Simulation summary

When CdSe (hexagonal) is measured, the band gap is 1.75 eV (A valence band). When hexagonal cadmium selenide (CdSe) in P63/mmc is calculated with HSE06, the computed VBM–CBM gap is 1.16 eV.

When 1T-platinum diselenide (shear strain of +2.25% between the [1-100] and [11-20] directions) is calculated with rev-vdW-DF2, the density of states N(E) averaged over approximately EF ± 0.2 eV is 0.282 states/eV per atom, the average band velocity magnitude at EF is 4.321 10⁵ m/s, the strain energy Es is 1.900 meV per atom and the shear stress τ is 1.321 GPa.

When orthorhombic ZrSe5 in Cmcm is calculated with MS2 (remark: doubtful: it includes the strain energy of another functional's geometry), the formation energy per atom is -0.76 eV atom⁻¹.

When FeIr3 in Pm-3m (+1.5% biaxial strain in the (111) plane) is calculated with GGA-PBEsol, the volume per atom is 13.7 Å³/atom.

When rhombohedral cobalt(III) chloride (CoCl3) in R-3 is calculated with r2SCAN+rVV10 (remark: doubtful: two programs disagree under rev-vdW-DF2), the computed VBM–CBM gap is 1.65 eV.

We ran HSE06+D3 on rhombohedral ZnAs2Te in R3m and found that its computed VBM–CBM gap is 0.86 eV.

We ran GGA-PBEsol on orthorhombic PbZn3Se3Te in Pmm2 and found that its volume per atom is 27.3 Å³/atom.

We ran LDA on tetragonal Ca3Ag2Ga in P4/mmm (+2% biaxial strain parallel to (100)) and found that its density of states N(E) averaged over approximately EF ± 0.2 eV is 0.621 states/eV per atom.

When monoclinic V3W6Mo2 in C2/m is calculated with HSE06, the density of states N(E) averaged over approximately EF ± 0.4 eV is 0.392 states/eV per atom.

In the lab, FePd3 (Pm-3m) at ambient pressure shows a = 3.849 Å. When L12 FePd3 (at 2.5 GPa) is calculated with r²SCAN, the cell length a is 3.843 Å, the ρ is 10.97 g/cm3, the mean distance to the closest neighbouring atom is 2.718 Å, the shortest Pd–X distance (X in the first shell) is 2.718 Å, the longest center-to-vertex distance in the Pd coordination polyhedron is 2.718 Å and the relative change in volume ΔV/V0 is -1.290 %.

When Mn2AlGa in P4/mmm is calculated with HSE06 (remark: doubtful), the minimum optical phonon frequency ω_min at the Γ point (imaginary modes negative) is 154.3 1/cm.

We ran GGA-PBEsol on tetragonal LiCd2GaTe4 in I-42m (same cell size and shape as LiCd2InTe4) and found that its single-crystal elastic constant C33 is 42.05 GPa, its single-crystal elastic constant C44 is 18.61 GPa, its Poisson's ratio (Hill) is 0.290, its isotropic aggregate VP is 3.009 km s⁻¹, its polycrystalline transverse sound velocity is 1.637 km s⁻¹ and its ΘD (elastic) is 168.9 K.

When orthorhombic Co2Ir3Al4 in Pmmm (spiral order, spins rotating in 120° steps) is calculated with GGA-PBEsol (remark: doubtful), the E − E(parallel-spin start) is 37.25 meV per Co atom.

We ran rev-vdW-DF2 on monoclinic AgCuSe6 in C2/m (+2% (100) biaxial strain, out-of-plane dimension fixed) and found that its computed VBM–CBM gap is 0.00 eV.

We ran LDA on Hf2TiCrN4 in Pmm2 (+0.8% biaxial strain in the (100) plane) and found that its computed VBM–CBM gap is 0.00 eV.

We ran rigid-ion Morse (force field) on rhombohedral Mg4Zn3O7 in R-3m (R-3m-ordered, unlike-pair fraction 43%) and found that its volume per atom is 9.3 Å³/atom.

When orthorhombic Sc8AsP5Se2 in Immm is calculated with HSE06, the formation energy per atom is -1.77 eV atom⁻¹.

We ran GLLB-SC on triclinic AlGaP2Te4Se4 in P1 (ε_[100] = +0.5%, uniaxial) (remark: doubtful) and found that its harmonic mean of the directional hole effective masses is 0.573 m_e.

We ran HSE06 on hexagonal CrMoRu6 in P-6m2 (ε_[11-20] = +1%, uniaxial) (remark: doubtful: the cell isn't fully relaxed) and found that its volume per atom is 13.3 Å³/atom.

When monoclinic SnSeO5 in C2/c is calculated with HSE06+BSE, the lowest direct exciton binding energy is 0.679 eV, the reflectance at 589 nm is 10.02 % and the index of refraction n for 589 nm light is 1.926.

When monoclinic WCr10 in C2/m (-0.5% biaxial strain parallel to (010)) is calculated with HSE06, the computed VBM–CBM gap is 0.00 eV.

We ran r²SCAN on orthorhombic Ba2GaSe in Cmcm and found that its computed VBM–CBM gap is 0.00 eV.

When Zr4Ti2VBi in Amm2 is calculated with GGA-PBEsol (remark: without LO-TO splitting), the ω_max(Γ) is 246 1/cm.

We ran TASK on monoclinic CaCoF5 in C2/m and found that its net magnetic moment μ is 0.00 μ_B/atom.